DFT results

Formula	Symmetry	System	Theory	Remark	Result	experiment
K2PdTe2	#71	-	r²SCAN+rVV10	-	V/N 32.0 A^3/atom	-
BaCd3Al2Si2O10F2	#5	-	DFT-r2SCAN	-	V/N 13.3 A^3/atom	-
Ti7In2Ga2B8	#31	-	DFT-PBEsol	-	elastic shear modulus 101 GPa; modulus of elasticity in tension 251 GPa	-
BeSiAs2	#33	-	DFT-HSE06	-	calculated bandgap energy 1.32 eV	-
CdZnSn2O6	#2	-	DFT-r2SCAN	-	formation energy per atom -1.68 eV atom⁻¹	-
Cs2Ga2O(BO3)2	#163	-	DFT-r2SCAN	-	elongation of the equilibrium crystal shape 1; flatness of the minimum-surface-energy crystal shape 2.6; area fraction of the dominant facet family in the Wulff shape 58 %; Wulff-averaged surface energy 0.56 J/m²; E_form (5 nm NP) -2.203 eV atom⁻¹; Wulff shape sphericity Ψ 0.75	-
Li3CuS2	P42/mcm	Ni on Cu's site	the study of a defect (r²SCAN, along one configuration coordinate)	-	Huang–Rhys parameter S of the defect center 15.9; room-temperature linewidth of the acceptor emission band 0.42 eV	-
Mg6Nb21C26	Fm-3m	-	DFT (LDA)	-	elastic shear modulus 181 GPa; modulus of elasticity in tension 444 GPa	-
Li6Mg5Sb4O16F4	#82	-	DFT-r2SCAN	-	mass density 4.18 g/cm^3; energy of cohesion 4.54 eV atom⁻¹	-
Ni2Sn5	#164	-	DFT-r2SCAN	-	formation energy per atom -0.05 eV atom⁻¹	-
ordered Cd0.5Zn0.5Se	#115	-	DFT-HSE06	-	calculated Eg (direct) 1.84 eV	Cd0.5Zn0.5Se (alloy, F-43m): band gap = 2.1 eV (experimental value quoted from Adachi's 2009 compilation)
Th3Ta2N7	I4/mmm	(110) surface	DFT-r2SCAN	perhaps lowered by a distortion	specific surface energy 2.57 J/m²	-
Rb4SrGd2ThO8	#12	-	r²SCAN+rVV10	-	bulk modulus B0 79 GPa	-
La2Ru2Sn(11-1) surface	#15	-	DFT-r2SCAN	-	adsorption energy of the undissociated N2 molecule with the r²SCAN meta-GGA -1.71 eV	-
brunogeierite (iron orthogermanate)	-	-	r²SCAN+U	-	largest site-resolved magnetic moment 3.48 μB; μ0M 0.00 T; magnetic energy difference ΔE = E_other − EFM (lowest-energy other order) -3 meV per magnetic atom	ordered moment = 4.05 μB (for Fe, 1.8 K, neutron powder diffraction)
Gd4HfN5	#166	-	DFT-r2SCAN	-	V/N 14.4 A^3/atom	-
ScHfRu2	#225	-	DFT-r2SCAN	-	V/N 16.5 A^3/atom	-
Li6UZr2N6	#162	-	DFT-r2SCAN	-	bulk modulus B0 131 GPa	-
SrMgSi	#129	-	vdW-DF-cx	-	calculated bandgap energy 0.00 eV	-
CuAl2TaN4(01-16) surface	#164	-	DFT-r2SCAN	-	ionization potential (IP) 4.66 eV	-
AgF	P63/mmc	(20-21) surface	DFT-r2SCAN	-	specific surface energy 0.45 J/m²	-
potassium calcium niobate	#11	-	DFT-r2SCAN	-	mass density 4.20 g/cm^3; energy above the convex hull of competing phases 10 meV per atom; energy of cohesion 6.35 eV atom⁻¹	-
ScCrO3	Pnma	-	r²SCAN+U	-	bulk modulus B0 217 GPa	-
MgIn4SnTe4I3Br	#156	-	DFT-r2SCAN	-	elastic shear modulus 8 GPa; modulus of elasticity in tension 19 GPa	-
BaTaO2N	Cmc21	(010) surface	r²SCAN+rVV10	-	specific surface energy 0.58 J/m²	-
Li21Pd16H21	#139	-	DFT-r2SCAN	-	total magnetic moment per atom 0.00 μ_B/atom	-
Bi6TiO14	R32	-	DFT-r2SCAN	-	mass density 8.08 g/cm^3; energy above the convex hull of competing phases 80 meV per atom; energy of cohesion 4.11 eV atom⁻¹; total DOS at the Fermi energy 0.19 per eV per atom	-
RaSnO3	#194	-	DFT-HSE06	-	calculated bandgap energy 2.90 eV	-
Mg16TcAs7N24	P1	-	r²SCANh	-	calculated bandgap energy 1.87 eV	-
NaCaSn3GeAs4	#166	-	r²SCAN+rVV10	-	bulk modulus B0 44 GPa	-
K6Mo2O9	#225	-	DFT-HSE06	-	calculated Eg (direct) 3.10 eV	-
Ba5Ag6C32	#12	-	r²SCAN+rVV10	-	total magnetic moment per atom 0.00 μ_B/atom	-